First-principles data

compound  space group  system  experimental value  theory  remark  result
W$_2$IrPt  #25  -  -  MACE-MPA-0 (machine-learned potential)  -  softest optical mode frequency at q = 0 (negative if unstable) 86.36 cm⁻¹
ordered Zr$_{0.6}$Ti$_{0.4}$N  #12  -  -  SevenNet-0 (machine-learned potential)  -  volume per atom 11.3 Å³ per atom
LaAgSTe  #14  (010) in-plane biaxial strain of +0.8%  -  GGA-PBE  -  unit cell dimension a 6.769 Å; length of lattice vector b 7.825 Å; cell length c 7.853 Å; density 6.515 g/cm3; ⟨d$_{NN}$⟩ 2.699 Å; shortest La–X distance (X in the first shell) 2.957 Å
HgP$_4$  #92  using the ZnP$_4$ cell parameters  -  HSE06@PBE  -  computed E$_g$^dir 1.105 eV
Pd$_9$In$_2$Sn  #164  -  -  PET-OMat-S (machine-learned potential)  without LO-TO splitting  top zone-centre optical mode 188 cm⁻¹
Ruddlesden-Popper strontium orthotitanate  -  -  band gap 3.52 eV (powder, 295 K, diffuse reflectance)  GGA-PBEsol  -  computed E$_{gap}$ 1.97 eV
TiMoSSe$_3$  #156  (0001) in-plane biaxial strain of -2%  -  PBE+D3(BJ)  -  unit cell dimension a 3.252 Å; cell length c 24.99 Å; density 5.987 g/cm3; ⟨d$_{NN}$⟩ 2.482 Å; shortest Se–X distance (X in the first shell) 2.516 Å; first-shell Se bond distance (max.) 2.544 Å
Zn$_2$ZrGeO$_6$  #146  -  -  GGA-PBEsol  -  density 6.116 g/cm3; ⟨d$_{NN}$⟩ 1.938 Å; unit cell dimension a 5.151 Å; cell length c 13.85 Å; mean distance between the zirconium site and the 6 closest atoms 2.097 Å
SbGaPAs  #25  -  -  GGA-PBEsol  -  volume per atom 25.8 Å³ per atom
orthorhombic tridymite (silica)  #20  (100) in-plane biaxial strain of +2%  unstrained SiO2 (C2221): volume 15.08 Å³/atom (diffraction)  BKS (force field)  -  volume per atom 15.6 Å³ per atom
ordered GaAs$_{0.5}$Sb$_{0.5}$  #156  -  -  SevenNet-l3i5 (machine-learned potential)  -  volume per atom 26.7 Å³ per atom
cubic cadmium telluride  -  -  hole mass 0.66 m_e (zincblende)  GGA-PBE  -  harmonic mean of the directional hole effective masses 0.139 m_0
Fe$_3$ZnMn$_4$O$_{12}$  #148  -  -  r²SCAN  -  net magnetic moment μ 1.50 Bohr magnetons per atom
Sc$_5$In$_2$N$_7$  #12  C2/m site ordering, fraction of unlike pairs = 38%  -  GGA-PBE  without LO-TO splitting  top zone-centre optical mode 602 cm⁻¹
K$_3$W$_2$OBr$_{10}$  #139  -  -  GGA-PBEsol  doubtful  electronic density of states near the Fermi level (within about 0.4 eV) 0.593 states/eV per atom
RuCo$_2$Ni$_2$Si$_{10}$  #107  (001) in-plane biaxial strain of -0.75%  -  GGA-PBEsol  -  computed E$_{gap}$ 0.00 eV
GeScSbTe$_4$  -  freestanding sheet  -  r²SCAN  -  computed E$_{gap}$ 0.82 eV
LaCuOSe (lanthanum copper oxyselenide)  #129  (001) in-plane biaxial strain of -0.8%  unstrained LaCuOSe (tetragonal, P4/nmm): band gap 2.82 eV (direct)  GW (G0W0@PBE)  -  computed E$_g$^dir 2.523 eV
HfSi3O8  Immm  -  -  PBE0@PBE  -  computed E$_g$^dir 6.367 eV
2H-silicon carbide  -  uniaxial strain ε = -1.5% along [11$\bar{2}$0]  unstrained SiC (4H, P63mc): hole mass 1 m_e (density-of-states)  rev-vdW-DF2  -  harmonic mean of the directional hole effective masses 0.694 m_0; strain energy per atom 3.598 meV per atom; σ$_{uniaxial}$ (tensile > 0) -7.414 GPa
FePtPdNi  #47  (010) in-plane biaxial strain of -0.75%  -  EAM (force field)  -  strain energy per atom 0.834 meV per atom; mean in-plane normal stress in the tension-positive convention -1.400 GPa
MnCoPt$_3$Pd$_3$  #115  uniaxial strain ε = -3.6% along [001]  -  PET-OMat-S (machine-learned potential)  -  strain energy per atom 6.670 meV per atom; σ$_{uniaxial}$ (tensile > 0) -3.885 GPa
NaFeMnO$_4$  #74  uniaxial ε_[001] = +1.5%, ε$_⊥$ = 0  -  GGA-PBE  -  electronic density of states near the Fermi level (within about 0.4 eV) 0.351 states/eV per atom; spin polarization P close to the Fermi level -10.33 %; largest atomic spin magnetic moment 3.834 μB; strain energy per atom 1.095 meV per atom; σ$_{uniaxial}$ (tensile > 0) 2.364 GPa
MoPI  #187  at p = 6 GPa  -  SCAN  -  computed E$_{gap}$ 0.00 eV